[HSEsol] moncheite (PtTe2), +0.75% shear strain between [1-100] and [11-20]: calculated E_gap = 0.00 eV; vs measured: PtTe2 (1T monolayer, P-3m1): band gap = 0.51 eV (monolayer, film, scanning tunneling spectroscopy)
[HSE12s+SOC] Ta2Nb2CN (space group P3m1), -1% biaxial strain in the (11-20) plane: calculated E_gap = 0.00 eV
[DFT-PBEsol] LuPtP (space group P-6m2): calculated E_gap = 0.00 eV
[DFT-HSE06] CuAsS2 (space group Pnma), on the lattice of CuSbS2: calculated E_gap = 0.51 eV